Calculated properties

Q: What does DFT-PBEsol give for VW₃ (Fm-3m)?
A: The longitudinal speed of sound in a polycrystal is 5.296 km/s, the transverse speed of sound in a polycrystal is 2.773 km/s and the elastic Debye temperature is 374.3 K.

Q: What does DFT-PBEsol give for Mg₃CdTe₄ (Cm)?
A: The longitudinal speed of sound in a polycrystal is 3.512 km/s, the transverse speed of sound in a polycrystal is 1.643 km/s and the elastic Debye temperature is 170.7 K.

Q: What does DFT-PBEsol give for Al₃GaAs₄ (P-43m)?
A: The longitudinal speed of sound in a polycrystal is 5.529 km/s, the transverse speed of sound in a polycrystal is 3.132 km/s and the elastic Debye temperature is 365.3 K.

Q: What does PET-OMAD-S (machine-learned potential) give for B1 MgTe?
A: The longitudinal speed of sound in a polycrystal is 4.372 km/s, the transverse speed of sound in a polycrystal is 2.509 km/s and the elastic Debye temperature is 281.0 K.

Q: What does DFT-PBEsol give for zinc-blende AlAs (F-43m)?
A: The longitudinal speed of sound in a polycrystal is 5.817 km/s, the transverse speed of sound in a polycrystal is 3.268 km/s and the elastic Debye temperature is 381.1 K.
When AlAs (F-43m) is measured, the longitudinal speed of sound is 5.7 km/s (approximate, derived from GaAs/AlAs superlattice line frequencies with elastic model, along growth axis, Raman folded acoustic phonons) and the Debye temperature is 417 K (cubic, 300 K).

Task: estimate the DFT-PBEsol result for CuAu-ordered GaAlAs₂.
Answer: longitudinal speed of sound in a polycrystal 5.288 km/s, transverse speed of sound in a polycrystal 3.028 km/s and elastic Debye temperature 353.4 K

Task: estimate the DFT-PBEsol result for AlSb (F-43m) (+3% uniaxial strain along [001]).
Answer: longitudinal speed of sound in a polycrystal 4.623 km/s, transverse speed of sound in a polycrystal 2.624 km/s and elastic Debye temperature 281.2 K
When unstrained AlSb (F-43m) is measured, the longitudinal speed of sound is 4.91 km/s, the transverse speed of sound is 2.84 km/s and the Debye temperature is 292 K.

Task: estimate the PET-OMAD-S (machine-learned potential) result for pyrite FeS₂ (Pa-3).
Answer: longitudinal speed of sound in a polycrystal 8.027 km/s, transverse speed of sound in a polycrystal 4.938 km/s and elastic Debye temperature 697.4 K
Experimentally, it has a longitudinal speed of sound of 8.1 km/s (pyrite), a transverse speed of sound of 5.18 km/s (pyrite) and a Debye temperature of 645 K (from Debye-type fit to thermal expansion).

Q: What does DFT-PBEsol give for HfSTe (F-43m)?
A: The longitudinal speed of sound in a polycrystal is 3.064 km/s, the transverse speed of sound in a polycrystal is 1.665 km/s and the elastic Debye temperature is 185.1 K.

Task: estimate the PET-OMAD-S (machine-learned potential) result for C15 CaIr2 (Fd-3m).
Answer: longitudinal speed of sound in a polycrystal 4.379 km/s, transverse speed of sound in a polycrystal 2.212 km/s and elastic Debye temperature 284.6 K

Task: estimate the DFT-PBEsol result for BN (F-43m) (-1% [110] uniaxial strain).
Answer: longitudinal speed of sound in a polycrystal 16.14 km/s, transverse speed of sound in a polycrystal 10.54 km/s and elastic Debye temperature 1913 K
Experimentally, unstrained BN (F-43m) has a Debye temperature of 1860 K (calorimetric, T→0 limit from published cryogenic heat capacities). Experimentally, unstrained BN (cubic, F-43m) has a longitudinal speed of sound of 16365 m/s (polycrystal, sintered single-phase compact). Experimentally, unstrained BN (zinc blende, F-43m) has a transverse speed of sound of 10780 m/s (average calculated from measured elastic moduli).

Q: What does PET-OMAD-S (machine-learned potential) give for MgZnSn (F-43m)?
A: The longitudinal speed of sound in a polycrystal is 3.926 km/s, the transverse speed of sound in a polycrystal is 2.003 km/s and the elastic Debye temperature is 241.2 K.

Q: What does MACE-MPA-0 (machine-learned potential) give for TaW₇ (Im-3m)?
A: The longitudinal speed of sound in a polycrystal is 5.405 km/s, the transverse speed of sound in a polycrystal is 2.764 km/s and the elastic Debye temperature is 363.9 K.

Task: estimate the PET-OMat-S (machine-learned potential) result for CoCuIn₂ (Fm-3m).
Answer: longitudinal speed of sound in a polycrystal 3.872 km/s, transverse speed of sound in a polycrystal 1.698 km/s and elastic Debye temperature 226.1 K

Q: What does PET-OMAD-S (machine-learned potential) give for lime (CaO) (external pressure of 8 GPa)?
A: The longitudinal speed of sound in a polycrystal is 8.420 km/s, the transverse speed of sound in a polycrystal is 4.842 km/s and the elastic Debye temperature is 686.1 K.
Experimentally, CaO (lime, Fm-3m) at ambient pressure has a Debye temperature of 654 K (polycrystal, 298 K, from elastic constants, 98% dense). Experimentally, CaO (rock salt, Fm-3m) at ambient pressure has a longitudinal speed of sound of 8.118 km/s (298 K, Hill average of single-crystal constants, ultrasonic pulse) and a transverse speed of sound of 4.92 km/s (298 K, Hill average of single-crystal constants, ultrasonic pulse).

Task: estimate the DFT-PBEsol result for B20 CoSi.
Answer: longitudinal speed of sound in a polycrystal 7.763 km/s, transverse speed of sound in a polycrystal 4.323 km/s and elastic Debye temperature 653.4 K
Measurements on it find a Debye temperature of 510 K (calorimetric).